Task: estimate the MS2 result for NiAs-type MnSb (space group P63/mmc) (no spin) (remark: doubtful: it includes the strain energy of another functional's geometry).
Answer: energy relative to the FM-initialized state 458.2 meV per Mn atom

Task: estimate the PBEsol result for ordered Sn0.5Ge0.5Se0.25S0.5Te0.25 (space group Pm) (Pm order with 67% unlike pairs).
Answer: atomic volume 24.3 Å³/atom

Q: What does PBE give for BiFe2AlO6 (space group R3) (-1.6% biaxial strain in the (0001) plane)?
A: The strain perpendicular to the (0001) plane is 1.728 %.

Task: estimate the PBE result for M'-yttrium tantalate.
Answer: lowest zone-center optical phonon frequency (negative if imaginary) 108.0 1/cm, ε∞ (isotropic average) 4.614 and directionally averaged long-wavelength refractive index 2.148

Q: What does PBE give for RuSi2 (space group I4/mmm)?
A: The computed band gap is 0.00 eV.

Task: estimate the PBE+U result for Cu5CdVO6 (space group Cc).
Answer: cell length a 5.584 angstrom, b lattice parameter 9.701 angstrom, cell length c 11.34 angstrom and lattice angle β of the conventional cell 90.40 °

Task: estimate the LDA result for CsTiBr3 (space group P63/mmc) (remark: doubtful: the k-mesh, or the interpolation on it, may be too coarse).
Answer: largest local spin magnetic moment μ_spin 0.847 Bohr magnetons

Q: What does PBEsol give for ordered In0.25Ga0.25Al0.5As0.5Sb0.5 (space group Pm) (remark: doubtful: it includes the strain energy of another functional's geometry)?
A: The formation energy is -0.20 eV atom⁻¹.

Task: estimate the PET-OMat-S (machine-learned potential) result for ordered In0.75Al0.25As (space group Cc).
Answer: atomic volume 28.0 Å³/atom

Task: estimate the PBE+D4 result for InAl3PAs3 (space group Pm) (-0.8% uniaxial strain along [001]).
Answer: hole effective mass (harmonic mean over directions) 0.241 m_0

Q: What does MACE-MPA-0+D3(BJ) (machine-learned potential) give for AuSe2NbO7 (space group Cmcm)?
A: The formation energy is -1.30 eV atom⁻¹.

Task: estimate the PBE+D3(BJ) result for aluminium chloride (space group P321) (remark: doubtful: it includes the strain energy of another functional's geometry).
Answer: formation energy -1.41 eV atom⁻¹
Experimentally, AlCl3 (C2/m) has a formation enthalpy of -694 kJ/mol (298 K).

Q: What does PBEsol give for ZrWO5 (space group Pmn21) (+3.6% biaxial strain in the (010) plane, other dimensions held)?
A: The hole effective mass (harmonic mean over directions) is 2.993 m_0, the strain energy Es is 39.14 meV per atom and the avg. in-plane stress (+ = tension) is 10.54 GPa.

Task: estimate the LDA result for Ta3VO10 (space group Pm).
Answer: formation energy -2.87 eV atom⁻¹

Task: estimate the WC result for TaMoC2 (space group P4/mmm).
Answer: DOS within ~0.2 eV of EF 0.455 states/eV per atom and average Fermi velocity 6.934 10⁵ m/s

Task: estimate the PBEsol result for ScZn2Te3H (space group P-6m2).
Answer: formation energy -0.48 eV atom⁻¹

Task: estimate the PBEsol result for Y2Se2Te (space group I-4m2) (at 2 GPa).
Answer: computed lowest direct bandgap 0.493 eV

Task: estimate the MACE-MPA-0 (machine-learned potential) result for HfZr2Nb2N5 (space group R3m).
Answer: compression modulus 279 GPa

Q: What does SevenNet-0 (machine-learned potential) give for nickel (space group Fm-3m) (at 3 GPa)?
A: The atomic volume is 10.6 Å³/atom.
Measurements on Ni (Fm-3m) at ambient pressure find a volume of 10.94 Å³/atom (293 K, diffraction).

Q: What does MACE-MPA-0+D3(BJ) (machine-learned potential) give for MgSn3O4 (space group P4mm) (at 8 GPa)?
A: The atomic volume is 14.8 Å³/atom.

Task: estimate the r2SCAN result for calcite calcium carbonate.
Answer: computed band gap 5.73 eV

Task: estimate the PET-OMat-S (machine-learned potential) result for thallium tetrafluoroaluminate (space group I4/mcm) (-0.75% biaxial strain in the (110) plane).
Answer: atomic volume 14.4 Å³/atom
Measurements on unstrained TlAlF4 (I4/mcm) find a volume of 14.11 Å³/atom (diffraction).

Q: What does PBE give for Ge2Sn (space group P-3m1)?
A: The DOS within ~0.2 eV of EF is 0.157 states/eV per atom.

Q: What does GW (G0W0@PBE) give for diamond cubic silicon (space group Fd-3m)?
A: The computed band gap is 1.10 eV.
In experiments on it, the band gap is 1.12 eV (diamond cubic, 300 K, absorptance spectroscopy with Tauc analysis).

Q: What does PET-OMat-S (machine-learned potential) give for ordered Ge0.2Si0.8C (space group I-4m2) (remark: without LO-TO splitting)?
A: The top zone-centre optical mode is 891 1/cm.

Task: estimate the PBE result for strontium hafnate (space group Pm-3m) (on the lattice of SrTiO3).
Answer: mean nearest-neighbour distance 2.134 angstrom and mean Hf-site bond distance (CN = 6) 1.971 angstrom

Task: estimate the HSE06 result for a sheet of Sn2GeSe6.
Answer: computed lowest direct bandgap 1.501 eV

Task: estimate the r2SCAN result for NbP (space group I41md).
Answer: atomic volume 15.9 Å³/atom

Task: estimate the LDA result for Fe3Co10Pd (space group P3m1).
Answer: DOS within ~0.4 eV of EF 1.409 states/eV per atom, spin polarization P close to the Fermi level -13.12 % and largest local spin magnetic moment μ_spin 1.918 Bohr magnetons

Task: estimate the AM05 result for Sn4Si (space group R-3m).
Answer: atomic volume 32.0 Å³/atom

Q: What does PBE give for rock salt magnesium sulphide (space group Fm-3m) (at 10 GPa)?
A: The atomic volume is 16.0 Å³/atom.
As measured, MgS (Fm-3m) at ambient pressure has a volume of 17.61 Å³/atom (diffraction).

Task: estimate the PBEsol result for ordered ZrGe0.5Si0.5O4 (space group P-4m2) (-1.5% biaxial strain in the (100) plane).
Answer: strain energy Es 3.489 meV per atom and avg. in-plane stress (+ = tension) -1.411 GPa